Simulation summary

1T-hafnium diselenide in P-3m1; LDA; mean atomic volume 23.1 Å³/atom
ordered Au5Sb0.5As0.5 in R32; PET-OMAD-S (machine-learned potential); mean atomic volume 17.6 Å³/atom
InS in R3m; PET-MAD-S 1.6+D3(BJ) (machine-learned potential); mean atomic volume 26.2 Å³/atom [measured: InS (Pnnm): volume 23.29 Å³/atom (diffraction)]
rock-salt LaP in Fm-3m; PET-OMat-S (machine-learned potential); mean atomic volume 27.7 Å³/atom [measured: volume 27.34 Å³/atom (diffraction)]
Ta2NbC3 in Immm; PET-MAD-S 1.6 (machine-learned potential); mean atomic volume 11.2 Å³/atom
PbBr2 (lead(II) bromide) in Cmce; rev-vdW-DF2; mean atomic volume 36.2 Å³/atom [measured: PbBr2 (Pnma): volume 30.32 Å³/atom (diffraction)]
Fe4Co in I4/mmm; GGA-PBE; mean atomic volume 11.5 Å³/atom
Zn3CdTe4 in P-43m; r²SCAN; mean atomic volume 30.1 Å³/atom
L11 CoPt in R-3m; PET-OMat-S (machine-learned potential); mean atomic volume 13.6 Å³/atom [measured: CoPt (P4/mmm): volume 13.34 Å³/atom (diffraction)]
gahnite (zinc aluminate); GGA-PBE; mean atomic volume 9.8 Å³/atom [measured: volume 9.44 Å³/atom (diffraction)]
ordered ZnSi0.25Ge0.75N2 in P1; MACE-MPA-0 (machine-learned potential); mean atomic volume 11.5 Å³/atom
GeSi2N4 in I-42d; GGA-PBEsol; mean atomic volume 10.1 Å³/atom